Crystal & Symmetry & System & Method & Remark & Cell volume per atom [Å3/atom] & observed \\
\hline
Zr3HfN4 & P-3m1 & external pressure of 12 GPa & r²SCAN+rVV10 & - & 11.4 & - \\
SnGeO4 & P2/c & (100) in-plane biaxial strain of -2.4% & PBEsol & - & 10.3 & - \\
Ga2Co3La2Tm3 & I213 & - & PBE & - & 21.1 & - \\
Zn2SSe & Cm & - & r2SCAN & - & 21.1 & - \\
SnGeSi4 & C222 & - & PET-MAD-S 1.6 (machine-learned potential) & - & 22.8 & - \\
CsCl-type PdBe & - & - & PBEsol & - & 11.0 & volume = 11.13 Å³/atom (diffraction) \\
orthorhombic tridymite (SiO2) & C2221 & - & Vashishta (force field) & - & 14.4 & volume = 15.08 Å³/atom (diffraction) \\
Ge4TeSe3 & R3m & external pressure of 4 GPa & MS2 & - & 21.5 & - \\
GeSi5 & Pmma & external pressure of 1.5 GPa & r2SCAN & - & 20.3 & - \\
AlLaO3 & P3m1 & - & SevenNet-l3i5 (machine-learned potential) & - & 13.8 & AlLaO3 (Pm-3m): volume = 11.08 Å³/atom (diffraction) \\
CoNiSr2O6 & P4/mmm & - & PET-OMat-S (machine-learned potential) & - & 11.7 & - \\
Pb2Ge2Se3Te3 & Cm & - & rVV10 & - & 29.6 & - \\
TaGa3 & I4/mmm & - & PBE & - & 16.1 & volume = 16.05 Å³/atom (diffraction) \\
PdPtSe2S2 & P-1 & - & rev-vdW-DF2 & - & 21.1 & - \\
CrI2 & P21 & uniaxial strain ε = -2% along [100] & SevenNet-l3i5+D3(BJ) (machine-learned potential) & - & 31.2 & unstrained CrI2 (Cmc21): volume = 33.43 Å³/atom (diffraction) \\
Al3Sc4N7 & R-3m & (0001) in-plane biaxial strain of +1% & MACE-MPA-0+D3(BJ) (machine-learned potential) & - & 10.1 & - \\
KCdNiF6 & Imma & - & PBE+U & - & 14.8 & - \\
MnCo2Ge & Fm-3m & - & PET-OMat-S (machine-learned potential) & - & 11.8 & - \\
VAlO4 & I-4m2 & (100) in-plane biaxial strain of +0.5% & CHGNet 0.3.0 (machine-learned potential) & - & 10.6 & - \\
hcp Ru & - & - & vdW-DF-cx & - & 13.4 & volume = 13.57 Å³/atom (diffraction) \\
Rh3Ru7 & P3m1 & - & PET-OMat-S (machine-learned potential) & - & 13.9 & - \\
ZrMgLi2O4 & I-4m2 & uniaxial strain ε = +1.6% along [001] & PET-MAD-S 1.6 (machine-learned potential) & - & 10.1 & - \\
InLiPt2 & P4/mmm & - & MACE-MPA-0 (machine-learned potential) & - & 16.0 & - \\
SnGe5 & Imm2 & (100) in-plane biaxial strain of +0.8% & MACE-MPA-0 (machine-learned potential) & - & 25.4 & - \\
Re3VZrHf & P63mc & - & PET-OMat-S (machine-learned potential) & - & 17.2 & - \\
Ti2ZnMgO6 & R3 & - & PBE & - & 10.6 & - \\
In2Mg2O5 & P63/mmc & (11-20) in-plane biaxial strain of +2% & PBE & - & 13.7 & - \\
CoRh & P3m1 & (0001) in-plane biaxial strain of +1.2% & MACE-MPA-0 (machine-learned potential) & - & 13.1 & - \\
PdCo3Si8 & Pmmm & - & PET-OMat-S (machine-learned potential) & - & 13.6 & - \\
La2AgInSb4 & P-4m2 & at 3 GPa & PBE & - & 26.6 & - \\
calcite (CaCO3) & - & external pressure of 2 GPa & MACE-MPA-0 (machine-learned potential) & - & 12.3 & CaCO3 (R-3c) at ambient pressure: volume = 12.23 Å³/atom (298 K, diffraction) \\
Co & Fm-3m & - & PBE & doubtful & 10.4 & volume = 11.17 Å³/atom (diffraction) \\